{"compound": "Zn3SeTe2", "space_group": "I-4m2", "method": "r2SCAN+rVV10+SOC", "computed lowest direct bandgap [eV]": 1.350}
{"compound": "FeCd13", "space_group": "C2/m", "method": "DFT (PBEsol)", "ρ [g/cm3]": 9.025, "mean nearest-neighbour (NN) spacing [Å]": 2.857, "a-axis lattice constant [Å]": 11.77, "unit cell dimension b [Å]": 8.488, "unit-cell parameter c [Å]": 5.701, "conventional unit-cell parameter β [degrees]": 101.4}
{"compound": "Ba2TiSnO6", "space_group": "Amm2", "system": "ε_[001] = +2.4%, uniaxial", "method": "PBEsol+U", "E_strained − E_unstrained [meV/atom]": 4.828, "uniaxial stress σ (positive in tension) [GPa]": 4.613}
{"compound": "SnMoS2Se2", "space_group": "P3m1", "method": "rev-vdW-DF2", "a-axis lattice constant [Å]": 3.551, "unit-cell parameter c [Å]": 12.07, "ρ [g/cm3]": 5.501, "mean nearest-neighbour (NN) spacing [Å]": 2.552}
{"compound": "SnSSe", "space_group": "Cc", "system": "ε_[010] = +1.6%, uniaxial", "method": "DFT (r2SCAN)", "average volume per atom [Å^3/atom]": 31.0}
{"compound": "Ta3VO10", "space_group": "Pm", "method": "MACE-MPA-0 (machine-learned potential)", "remark": "without LO-TO splitting", "maximum zone-center phonon frequency (no LO-TO splitting) [cm-1]": 900}
{"compound": "ordered Sn0.5Ge0.5O2", "space_group": "Pnc2", "method": "AM05", "computed lowest direct bandgap [eV]": 1.002}
{"compound": "Ca2AsF", "space_group": "R-3m", "system": "pressurized to 10 GPa", "method": "PET-OMat-S (machine-learned potential)", "average volume per atom [Å^3/atom]": 18.4}
{"compound": "Pb2ZrSnO6", "space_group": "P4mm", "method": "DFT (PBE)", "remark": "doubtful", "hole eff. mass (directional harmonic avg.) [m_0]": 1.308}
{"compound": "Na4V3MnO8", "space_group": "P-1", "method": "PBE+U", "a-axis lattice constant [Å]": 6.041, "unit cell dimension b [Å]": 6.195, "unit-cell parameter c [Å]": 6.452}
{"compound": "NiB", "space_group": "Cmcm", "system": "ε_[001] = +1.5%, uniaxial", "method": "DFT (PBEsol)", "remark": "without LO-TO splitting", "maximum zone-center phonon frequency (no LO-TO splitting) [cm-1]": 760}
{"compound": "FePtGeSi", "space_group": "P21", "method": "DFT (PBEsol)", "remark": "doubtful", "average volume per atom [Å^3/atom]": 13.5}
{"compound": "ordered Ge0.25Si0.75O2", "space_group": "C2/m", "system": "+2% isotropic strain within the (100) plane", "method": "HSE06@PBE", "computed band gap [eV]": 5.51}
{"compound": "MnNi2Ge2", "space_group": "Cmcm", "system": "-3% isotropic strain within the (100) plane", "method": "PET-MAD-S 1.6 (machine-learned potential)", "average volume per atom [Å^3/atom]": 13.2}
{"compound": "L10 CuNi", "system": "under uniaxial strain of +3% in the [100] direction, other dimensions fixed", "method": "MEAM (force field)", "remark": "without LO-TO splitting", "maximum zone-center phonon frequency (no LO-TO splitting) [cm-1]": 260}
{"compound": "PdFe2", "space_group": "Fmmm", "system": "on the lattice of MnFe2", "method": "AM05", "computed band gap [eV]": 0.00}
{"compound": "TiTaNbCo9", "space_group": "P4mm", "system": "+1.6% biaxial strain in the (001) plane", "method": "PET-OMAD-S (machine-learned potential)", "E_strained − E_unstrained [meV/atom]": 5.685, "average in-plane stress (tensile positive) [GPa]": 5.032}
{"compound": "rutile MoO2", "space_group": "P42/mnm", "method": "DFT (PBE)", "remark": "doubtful", "N(E) within ~0.2 eV of E_F [states/eV per atom]": 0.306, "spin polarisation near the Fermi level [%]": 67.95}
{"compound": "In4PAs2Sb", "space_group": "Pm", "method": "r2SCAN+D3(BJ)", "remark": "doubtful: it includes the strain energy of another functional's geometry", "enthalpy of formation [eV atom⁻¹]": -0.29}
{"compound": "CuPt-ordered Ga2AsSb", "space_group": "R3m", "system": "-2.25% biaxial strain in the (0001) plane, other dimensions held", "method": "DFT (LDA)", "N(E) within ~0.2 eV of E_F [states/eV per atom]": 0.018, "E_strained − E_unstrained [meV/atom]": 12.96, "average in-plane stress (tensile positive) [GPa]": -3.908}
{"compound": "Ti5SiN8", "space_group": "R-3m", "method": "PET-MAD-S 1.6 (machine-learned potential)", "elastic stiffness coefficient c44 [GPa]": 81.78, "Poisson's ratio from the Hill-averaged bulk and shear moduli": 0.305, "isotropic aggregate V_P [km/s]": 9.337, "aggregate shear-wave velocity V_S [km/s]": 4.945, "Debye temperature derived from elastic moduli [K]": 752.5}
{"compound": "CsBa2AsCl2", "space_group": "P-6m2", "system": "+2.25% uniaxial strain along [11-20]", "method": "MACE-MPA-0 (machine-learned potential)", "lowest zone-center optical phonon frequency (negative if imaginary) [cm-1]": 28.29}
{"compound": "BaTiO3", "space_group": "Amm2", "method": "DFT (PBE)", "average volume per atom [Å^3/atom]": 13.5, "measured": "volume = 12.87 Å³/atom (diffraction)"}
{"compound": "NaLaZr2O6", "space_group": "P4/mmm", "method": "SevenNet-0 (machine-learned potential)", "lowest zone-center optical phonon frequency (negative if imaginary) [cm-1]": -89.83}